DFT results

When HfTiO4 (P-4m2) (on the lattice of HfSnO4) is calculated with PBE, the computed VBM–CBM gap is 2.1 eV. When HfTiO4 (orthorhombic, Pbcn) is measured, the optical gap is 3.42 eV (film, as deposited, indirect allowed transition, XPS Hf:Ti 0.48:0.52, optical absorption).

When HfTa5N6 (P-6m2) is calculated with r2SCAN, the mean atomic volume is 11 Å^3/atom.

We ran r2SCAN on Ti4InAlC2 (P-6m2) (+3% biaxial strain in the (0001) plane) and found that its D(E) averaged from about 0.2 eV below to about 0.2 eV above EF is 0.300 states/eV per atom.

When hexagonal gadolinia (-3% uniaxial strain along [11-20]) is calculated with PBEsol, the hole effective mass mh* harmonically averaged over directions is 1.024 m_e, the maximum site-projected spin moment is 6.777 μ_B, the energy difference ΔE with respect to the unstrained lattice is 3.589 meV per atom and the uniaxial stress (+ tensile, − compressive) is -2.656 GPa.

We ran PBE on Hf3ZrO8 (Cmmm) (at 5 GPa) and found that its computed VBM–CBM gap is 3.5 eV.

When Mg₂AsI (R3m) (+3% biaxial strain in the (0001) plane) is calculated with PBEsol, the lowest zone-center optical phonon frequency (negative if imaginary) is 43.17 cm^-1.

We ran WC on PtNiGeSi (P4mm) and found that its D(E) averaged from about 0.2 eV below to about 0.2 eV above EF is 0.284 states/eV per atom.

We ran modified Tersoff (force field) on lonsdaleite silicon (+2.4% uniaxial strain along [1-100]) and found that its mean atomic volume is 20 Å^3/atom. As measured, unstrained Si (Fd-3m) has a volume of 20.02 Å³/atom (diffraction).

We ran r2SCAN on HfZrN₂ (C2) and found that its volumetric mass density is 10.49 g/cm³, its mean nearest-neighbour (NN) spacing is 2.249 Å, its cell parameter a is 11.14 Å, its lattice constant b is 6.439 Å, its c-axis lattice parameter is 5.573 Å and its lattice angle β of the conventional cell is 109.5 deg.

We ran SevenNet-l3i5 (machine-learned potential) on FeAl (Pm-3m) and found that its mean atomic volume is 12 Å^3/atom. In experiments on it, the volume is 12.32 Å³/atom (diffraction).

We ran PBE on YSbTe₄ (P6̄m2) (at 1.5 GPa) and found that its cell parameter a is 4.273 Å, its c-axis lattice parameter is 12.31 Å, its volumetric mass density is 6.150 g/cm³, its mean nearest-neighbour (NN) spacing is 3.064 Å, its shortest Te–neighbor distance in the first coordination shell is 3.027 Å and its longest center-to-vertex distance in the Te coordination polyhedron is 3.101 Å.

When Sn₂NbTiO₆ (I4mm) is calculated with PBE, the D(E) averaged from about 0.2 eV below to about 0.2 eV above EF is 0.230 states/eV per atom.

We ran revTPSS on HfWC₂ (Pmm2) and found that its mean atomic volume is 11 Å^3/atom.

When InGa₂As₂Sb (I4̄m2) is calculated with PBEsol, the cell parameter a is 4.214 Å, the c-axis lattice parameter is 17.88 Å, the volumetric mass density is 5.500 g/cm³, the mean nearest-neighbour (NN) spacing is 2.540 Å, the shortest Sb–neighbor distance in the first coordination shell is 2.621 Å and the longest center-to-vertex distance in the Sb coordination polyhedron is 2.621 Å.

We ran PBE on ScAlGa₂N₄ (R3m) (-0.8% biaxial strain in the (0001) plane) and found that its strain perpendicular to the (0001) plane is 0.264 %.

We ran r2SCAN+D3(BJ) on gallium arsenide (P6₃/mmc) and found that its D(E) averaged from about 0.2 eV below to about 0.2 eV above EF is 0.378 states/eV per atom, its ⟨vF⟩ is 8.199 10⁵ m/s and its total energy per atom referenced to the zinc-blende (B3) structure is 408.0 meV per atom.

We ran MACE-MPA-0 (machine-learned potential) on CrTiN2 (P4/mmm) (+3.6% uniaxial strain along [001]) and found that its mean atomic volume is 9 Å^3/atom.

When rock-salt indium arsenide (Fm3̄m) is calculated with revPBE+D3(BJ), the D(E) averaged from about 0.2 eV below to about 0.2 eV above EF is 0.547 states/eV per atom, the ⟨vF⟩ is 8.372 10⁵ m/s, the isotropic shear modulus μ (Hill approximation) is 32.10 GPa, the VRH-averaged elastic modulus E is 84.12 GPa, the stiffness matrix element C11 is 166.5 GPa and the stiffness matrix element C12 is 27.62 GPa. In experiments on InAs (F-43m), the shear modulus is 29.5 GPa (isotropic average of measured elastic constants) and the Young's modulus is 74 GPa.

When rutile MgF2 (P42/mnm) (-4.5% uniaxial strain along [100]) is calculated with SevenNet-0 (machine-learned potential), the lowest zone-center optical phonon frequency (negative if imaginary) is 95.23 cm^-1.

We ran PBE on 3C-silicon carbide (F4̄3m) and found that its volumetric mass density is 3.155 g/cm³, its mean nearest-neighbour (NN) spacing is 1.899 Å, its cell parameter a is 4.386 Å and its shortest interatomic distance involving Si is 1.899 Å. As measured, SiC (F-43m) has a density of 3.21 g/cm³ (β (3C), 293 K) and a = 4.36 Å (β, cubic, 300 K).

We ran LDA on lonsdaleite (carbon) (P6₃/mmc) (-2% biaxial strain in the (0001) plane) and found that its computed VBM–CBM gap is 2.8 eV. In experiments on unstrained C (phase not stated), the band gap is 5.5 eV (293 K, insulating carbon).

We ran PBEsol on GaAl₇N₈ (Pmm2) (+1% uniaxial strain along [001]) (remark: doubtful) and found that its hole effective mass mh* harmonically averaged over directions is 1.095 m_e.

When HfNbTi2Si4 (Pmmm) (-0.75% biaxial strain in the (100) plane) is calculated with PBEsol, the mean atomic volume is 15 Å^3/atom.

We ran rVV10 on HfPtSi (F4̄3m) and found that its incompressibility is 154 GPa.